When Pt3AuPd2Cu6 [I4mm] is calculated with GGA-PBEsol, the mean atomic volume is 13.3 A^3/atom.
When Cs5AuP2 [R-3m] is calculated with r²SCAN, the mean atomic volume is 38.3 A^3/atom.
When ordered Ba0.5Sr0.5Al2O4 [P1] is calculated with GAM, the mean atomic volume is 14.9 A^3/atom.
When CsK2Au3C6 [C2/m] is calculated with r²SCAN, the mean atomic volume is 25.9 A^3/atom.
We ran PET-OMat-S (machine-learned potential) on LaPtPdIn [R3m] and found that its mean atomic volume is 22.6 A^3/atom.
We ran GGA-PBEsol on Al3B3N3SbP2 [P31m] and found that its mean atomic volume is 12.3 A^3/atom.
We ran r2SCAN+D3(BJ) on neptunyl fluoride (NpO2F2) [R-3m] and found that its mean atomic volume is 15.5 A^3/atom.
We ran GGA-PBEsol on NbRu2Zn [Immm] and found that its mean atomic volume is 14.3 A^3/atom.
When Nb3MoRu [Cmcm] is calculated with r²SCAN, the mean atomic volume is 16.6 A^3/atom.
We ran r2SCAN+D3(BJ)-ATM on SrCuSb [P63/mmc] and found that its mean atomic volume is 25.7 A^3/atom.
When AlN [F-43m] is calculated with DFT-LDA, the mean atomic volume is 10.2 A^3/atom. In experiments on AlN (P63mc), the volume is 10.43 Å³/atom (diffraction).
We ran GGA-PBEsol on Rb2CuAuI6 [I4/mmm] and found that its mean atomic volume is 37.2 A^3/atom.